MACE-MPA-0 (machine-learned potential) predicts that CaMnCl5 (C2/c) has an average volume per atom of 27 Å³/atom. MACE-MPA-0+D3(BJ) (machine-learned potential) gives YNbS4 (I4_1/a) an average volume per atom of 22 Å³/atom. DFT-PBEsol predicts that Mg4ZnHgAs4 (P3m1) (uniaxially strained by -4.5% along [0001]) has an average volume per atom of 20 Å³/atom. DFT-PBEsol gives Nb2MoGa2 (P4/mbm) an average volume per atom of 16 Å³/atom. DFT-PBEsol predicts that Mo4SiGe (Pmc21) has an average volume per atom of 15 Å³/atom. MACE-MPA-0 (machine-learned potential) gives TaVCo6 (Pmm2) an average volume per atom of 12 Å³/atom. DFT-PBEsol gives CaRuPb2O6 (R-3) (R-3 ordering, 57% unlike pairs) (remark: doubtful) an average volume per atom of 14 Å³/atom. DFT-r2SCAN gives Ti2Co3Al3 (P4mm) an average volume per atom of 13 Å³/atom. DFT-r2SCAN gives PbTiAs2O8 (C2/m) an average volume per atom of 14 Å³/atom. SevenNet-l3i5 (machine-learned potential) gives Pb3HfTi2O9 (P4/mmm) (at 1.5 GPa) an average volume per atom of 13 Å³/atom. HSE06+D3 gives Xe (Im-3m) (at 1.5 GPa) an average volume per atom of 52 Å³/atom. DFT-PBEsol predicts that NaAg3HfO4 (P-43m) has an average volume per atom of 19 Å³/atom. rVV10 gives Sn4SSe6Te (P3m1) an average volume per atom of 27 Å³/atom. DFT-r2SCAN gives wurtzite InSb (P6_3mc) (uniaxially strained by +1.2% along [0001]) an average volume per atom of 36 Å³/atom. Experiment gives unstrained InSb (F-43m) a volume of 34.12 Å³/atom (diffraction). MACE-MPA-0 (machine-learned potential) gives Pb2CuO2ClBr (I4mm) an average volume per atom of 21 Å³/atom. OFR2 predicts that B1 ScN ((110) plane strained biaxially by -0.75%) has an average volume per atom of 11 Å³/atom. As measured, unstrained ScN (Fm-3m) has a volume of 11.39 Å³/atom (diffraction).